Computed values

| formula | space group | case | observed | theory | remark | result |
|---|---|---|---|---|---|---|
| La4Hg3Ga | R-3m | - | - | r2SCAN meta-GGA | without LO-TO splitting | highest-frequency Γ mode without LO–TO splitting 116 cm-1 |
| NaYOsH6 | No. 216 | external pressure of 4 GPa | - | DFT-LDA | - | mean electronic dielectric constant ε∞ 5.521; polarization-averaged long-wavelength refractive index 2.350; ne − no 0.000 |
| YCu2P2 | No. 164 | - | - | r2SCAN meta-GGA | - | density 5.487 g cm⁻³; avg. NN distance rNN 2.432 Å; a-axis length 3.894 Å; unit cell dimension c 6.406 Å; mean distance between the yttrium site and the 6 closest atoms 2.824 Å |
| ScZrV2Sb2 | I4mm | - | - | HSE12s | - | calculated bandgap energy 0.00 eV |
| MgLiN | No. 131 | - | MgLiN (alloy, Fm-3m): band gap 3.3 eV | DD-PBE0 | - | calculated bandgap energy 1.84 eV |
| ordered Mg0.25Zn0.75Te | No. 38 | - | Mg0.25Zn0.75Te (alloy, F-43m): band gap 2.4 eV (UV-vis-NIR transmittance) | r2SCAN meta-GGA | - | calculated bandgap energy 1.93 eV |
| NaK2Rb2F5 | C2/m | - | - | HSE06 hybrid DFT | - | calculated bandgap energy 7.92 eV |
| HfZrPtSe6 | P3m1 | - | - | optPBE-vdW | - | volume 25.3 Å^3/atom |
| MgSc3O | No. 221 | sheared by +4.5% between the [110] and [001] axes | - | HSE12 | without LO-TO splitting | highest-frequency Γ mode without LO–TO splitting 411 cm-1 |
| BaCuSn3 | No. 107 | -0.5% (100) biaxial strain | - | HSE06 hybrid DFT | without LO-TO splitting | highest-frequency Γ mode without LO–TO splitting 164 cm-1 |
| Ta3VNb2Ru2 | No. 69 | - | - | DFT-LDA | - | near-Fermi-level density of states (DOS, window half-width ≈ 0.4 eV) 0.639 states/eV per atom |
| Cs2Sr2AsBi | No. 99 | - | - | vdW-DF3-opt1 | - | volume 43.4 Å^3/atom |
| B20 CoSi | No. 198 | - | highest zone-centre phonon 420 cm⁻¹ (single crystal, infrared reflectivity) | vdW-DF2 | without LO-TO splitting | highest-frequency Γ mode without LO–TO splitting 390 cm-1 |
| CB4Cl6O | R3m | at 3 GPa | CB4Cl6O (R3m) at ambient pressure: volume 22.69 Å³/atom (292 K, diffraction) | rev-vdW-DF2 | - | volume 18.0 Å^3/atom |
| Rh2NiCu4 | No. 139 | - | - | r2SCAN meta-GGA | - | E_f 0.27 eV per atom |
| Al3P2As | No. 25 | - | - | GGA-PBEsol | - | E_f -0.53 eV per atom |
| Ga2AsPS6Se2 | P1 | - | - | PET-OMAD-S (machine-learned potential) | - | Hill-averaged shear modulus GH 14.08 GPa; Young's modulus (Voigt–Reuss–Hill average) 34.60 GPa; Γ-point frequency of the computational cell's topmost phonon branch 536.8 cm-1; Voigt-Reuss-Hill Poisson ratio ν_VRH 0.228; longitudinal sound velocity vl (polycrystalline) 3.371 km s⁻¹; S-wave velocity of the polycrystalline material 2.001 km s⁻¹ |
| stannite Cu2ZnSiS4 | I-42m | - | - | PET-OMAD-S (machine-learned potential) | - | Hill-averaged shear modulus GH 35.50 GPa; Young's modulus (Voigt–Reuss–Hill average) 93.91 GPa; elastic stiffness coefficient c11 117.1 GPa; elastic stiffness coefficient c12 74.28 GPa; elastic stiffness coefficient c13 73.69 GPa; elastic stiffness coefficient c33 117.5 GPa |
| cooperite (PtS) | - | uniaxial strain ∥ [100]: +1% | unstrained PtS (P42/mmc): band gap 0.64 eV (thermal gap) | GGA-PBEsol | - | calculated min. direct gap 0.501 eV |
| CsClF6 | No. 148 | +1.6% (0001) biaxial strain | - | HSE06 hybrid DFT | - | calculated bandgap energy 4.60 eV |
| KBrF2 | No. 194 | - | - | DFT-LDA | - | E_f -2.01 eV per atom |
| Ba2OPo | No. 129 | - | - | r2SCAN meta-GGA | - | E_f -2.38 eV per atom |
| PtAl4 | No. 166 | - | - | PET-OMat-S (machine-learned potential) | - | bulk modulus B 96 GPa |
| Li2TiF6 | P-31m | - | - | PET-MAD-S 1.6+D3(BJ) (machine-learned potential) | - | lowest zone-centre optic mode frequency (negative when imaginary) 177.8 cm-1; Tr(κL)/3 at 300 K 4.320 W/(m K); lattice thermal conductivity perpendicular to the c axis at 300 K 3.721 W/(m K); lattice thermal conductivity κL along c at 300 K 5.517 W/(m K); isotopically pure lattice thermal conductivity κ_pure at 300 K, averaged over x, y and z 4.336 W/(m K) |